First-principles data

magnesia in Pm-3m, No. 221 / PBE0 / calculated least direct gap 6.06 eV / density 3.72 g/cm³ / energy above competing phases 801 meV/atom; vs observed: MgO (periclase, Fm-3m): density 3.58 g/cm³ (298 K); MgO (rock-salt, Fm-3m): band gap 8.0 eV (approximate value)
CaGa2S4 in Cccm / r2SCAN / lattice thermal conductivity in its best direction at 300 K by the Boltzmann equation in r2SCAN 5.44 W/(m K)
Ga3Os in P4_2/mnm, No. 136 / r2SCAN / bulk modulus 136 GPa
As4Sc5Te in Immm, No. 71 / r2SCAN+rVV10 / shear modulus 60 GPa / Young's modulus 147 GPa
Ag2GeHgS2Se2 in C2, No. 5, (100)-oriented surface / r2SCAN+rVV10 / ionization energy 5.29 eV
Bi6O12Os in P-1, No. 2, (1-10)-oriented surface / r2SCAN / surface energy 0.27 J/m2
Ge4Hf3Pd4 in Immm, No. 71 / r2SCAN / volume 16.8 Å³/atom
Mn2O5V in Pnma, No. 62 / r2SCAN+U with the gap of HSE06, with independent particles / film's extinction coefficient k at 248 nm 0.74 / film's refractive index n at 248 nm 2.57
BaIn in Cmcm / r2SCAN+rVV10 / energy of formation -0.56 eV/atom
YNMO in P2_1/c, No. 14 / r2SCAN+U / largest atomic moment 2.71 μB / magnetisation 0.54 T / lead of parallel spins over the best other order 13 meV per magnetic atom; vs observed: ordered moment 3.12 μB (for Mn, 10 K, neutron powder diffraction), saturation moment per atom 0.497 μB (polycrystal, 5 K, magnetization up to 5 T)
IrO6Sr4 in R-3c, No. 167 / r2SCAN / density 6.51 g/cm³ / energy above competing phases -22 meV/atom / cohesive energy 5.35 eV/atom
As4S3Se3 in P2_1/m, No. 11 / DD-r2SCANH with spin-orbit coupling / excess of the least direct gap over the band gap by DD-r2SCANH 0.03 eV
SrPd3O6 in Cmmm, (021) surface / r2SCAN / ionization energy 4.92 eV
AuCuO3Si in Cc, No. 9, nonmagnetic calculation / r2SCAN / density 6.97 g/cm³ / cohesive energy 4.87 eV/atom
Mo3Nb4Ti in R-3m, No. 166 / PBEsol / density 8.95 g/cm³ / energy above competing phases 9 meV/atom / states at Fermi level 0.85 per eV per atom
lithium titanium silicate in Pnma, No. 62 / HSE06 / calculated least direct gap 5.53 eV
CaCe2N3 in P6_3/mmc, No. 194 / r2SCAN / shear modulus 63 GPa / Young's modulus 161 GPa
Ga4O7Sr in C2/c, No. 15 / HSE06 with independent particles, at long wavelengths / long-wave birefringence by independent particles on HSE06's bands 0.023 / long-wave refractive index by independent particles on HSE06's bands 1.69
double perovskite BiLaO6Sr2 / r2SCAN+rVV10 / energy of formation -2.66 eV/atom
ZnIn2SnP4 in I-4, temperature: 600, carriers: electrons, doping: 19 / r2SCAN / mobility of electrons at 600 K by AMSET along the second-best axis 599 cm²/(V s) / share of polar phonons in the pure crystal's scattering of electrons at 600 K 94 % / rate at which polar phonons scatter electrons in the pure crystal at 600 K 21.4 per ps / mobility with 10¹⁹ electrons per cm³ at 600 K by AMSET 284 cm²/(V s) / conductivity with 10¹⁹ electrons per cm³ at 600 K by AMSET 456 S/cm / peak power factor with electrons at 600 K by AMSET along the best axis 15.5 μW/(cm K²)
Mg3ZnGa3 in C2/m, (113) surface / r2SCAN / surface energy 0.74 J/m2
BMg2N3Zn in P6_3/mmc, No. 194 / HSE06 / volume 12.1 Å³/atom
Fe6Ga in R-3m, No. 166 / r2SCAN+rVV10, with independent particles / film's extinction coefficient k at 365 nm 2.76 / film's refractive index n at 365 nm 2.60
SrSi2O5 in Cmce / r2SCAN / electronic permittivity by r2SCAN 3.19